compound; symmetry; case; observed; functional; result
MoV2Ti; #71; (1 0 0) face; -; r2SCAN+rVV10; specific surface energy 2.75 J/m^2
GaHg2AgTe4; #121; -; -; hybrid DFT (HSE06); formation energy -0.34 eV per atom
AlCo2O4; #74; -; -; DFT (r2SCAN); "mass density 5.28 g/cm3; decomposition energy (negative if stable) 0 meV/atom; cohesive energy of the solid 5.53 eV per atom"
V2Gd3N6; #139; -; -; DFT (r2SCAN); bulk modulus B0 186 GPa
wurtzite SiC; -; -; SiC (phase not stated): formation enthalpy = -67 kJ/mol (298 K); HSEsol; formation energy -0.31 eV per atom
In2Co3O8; #12; -; -; r2SCAN+U; computed band gap 1.18 eV
Sr2Nb8O11; I4/mmm; -; -; DFT-PBEsol; formation energy -2.38 eV per atom
HfB; Cmcm; (010) surface; -; r2SCAN+rVV10; work function Φ 3.62 eV
InAsTe3; Cmc21; -; -; G0W0@r2SCAN; computed G0W0 band gap 0.54 eV
Nb2SnO6; #62; -; Nb2SnO6 (C2/c): optical gap = 2.33 eV (roughly, with about 2.45 eV in most powders from a flux, at an unstated temperature, by diffuse reflectance); hybrid DFT (HSE06); computed band gap 2.42 eV
cinnabar (HgS); #154; (10-10) face; -; r2SCAN+rVV10; specific surface energy 0.33 J/m^2
Cd4BeTe5; R3m; -; -; r2SCAN+rVV10; bulk modulus B0 44 GPa